Q: What does r2SCAN give for CoPtSi (#216) (on the lattice of IrPtSi)?
A: The magnetic moment is 0.13 μB/atom.

Q: What does PBEsol give for SrSnSeO6 (#149) (on the lattice of CaSnSeO6)?
A: The lowest optical phonon at the zone centre (negative if imaginary) is 94.48 cm⁻¹, the mean electronic relative permittivity is 3.704, the long-wavelength refractive index (mean over directions) is 1.924 and the birefringence (extraordinary less ordinary index) is -0.186.

Experiment gives SrSnP2O8 (C2/c) a volume of 13.23 Å³/atom (293 K, diffraction).
Task: estimate the HSE06 result for SrSnP2O8 (#147).
Answer: volume 13.1 Å³/atom

As measured, K2SiH6 (Fm-3m) has a = 7.843 Å (powder X-ray diffraction).
Task: estimate the r2SCAN result for cubic K2SiH6.
Answer: density 1.605 g/cm³, mean distance to the nearest neighbour 1.860 Å, lattice constant a 7.747 Å and mean distance from the K site to its 12 nearest neighbours 2.759 Å